Simulation summary

Na2Zr2O5 [No. 15] by r²SCAN → ΔHf -3.01 eV atom⁻¹
MnSb2Se4 [No. 164] by r²SCAN+rVV10 → ΔHf -0.43 eV atom⁻¹
CoTcCl6 [No. 10] by r²SCAN+U+rVV10 → ΔHf -0.99 eV atom⁻¹
RbLiZnS2 [I-4m2] by HSEsol → ΔHf -1.27 eV atom⁻¹
Cs2Co2O5 [No. 173] by r²SCAN+U → ΔHf -1.20 eV atom⁻¹
Mn2Cu5GaAs2 [I4/mmm] by r²SCAN+rVV10 → ΔHf -0.20 eV atom⁻¹
SrCrTeO6 [No. 149] by r²SCAN → ΔHf -2.06 eV atom⁻¹
Mn6Ge11O28 [No. 2] by r²SCAN+U → ΔHf -1.95 eV atom⁻¹
La3WO6(BO3) [No. 173] by r²SCAN → ΔHf -3.32 eV atom⁻¹
MgIn2Te2I2 [No. 156] by r²SCAN+rVV10 → ΔHf -0.77 eV atom⁻¹
SrAu5 [No. 191] by r²SCAN → ΔHf -0.48 eV atom⁻¹
Cs2KYBr6 [No. 225] by r²SCAN0 → ΔHf -2.20 eV atom⁻¹
Cu2ZnTiS4 [No. 28] by r²SCAN → ΔHf -0.90 eV atom⁻¹
Eu3Au2Zn2Sb4 [No. 164] by r²SCAN+rVV10 → ΔHf -0.80 eV atom⁻¹
Fr2NaLaCl6 [R3] by r²SCAN0 → ΔHf -2.45 eV atom⁻¹
RbMoBr6 [No. 166] by r²SCAN+rVV10 → ΔHf -0.94 eV atom⁻¹
LaRhP [P63/mmc] by r²SCAN → ΔHf -1.38 eV atom⁻¹
Bi2GaAlO6 [Cm] by r²SCAN+rVV10 → ΔHf -2.03 eV atom⁻¹
Sr2Ag2C12Se3 [No. 143] by r²SCAN+rVV10 → ΔHf -0.46 eV atom⁻¹
Tl4SiS4 [No. 216] by GGA-PBE → ΔHf -0.44 eV atom⁻¹
Cs4Ni2Ti2O9 [No. 5] by r²SCAN+U → ΔHf -1.99 eV atom⁻¹
Na2Se [No. 189] by r²SCAN+rVV10 → ΔHf -1.23 eV atom⁻¹; vs experimental value: Na2Se (Fm-3m): formation enthalpy -343 kJ/mol (reaction calorimetry in liquid ammonia)
BaBr2·2H2O [No. 15] by r²SCAN → ΔHf -1.57 eV atom⁻¹; vs experimental value: formation enthalpy -1.573 eV/atom (table of standard values taken from Lange's Handbook)
TbAu4Cd3 [No. 229] by r²SCAN → ΔHf -0.36 eV atom⁻¹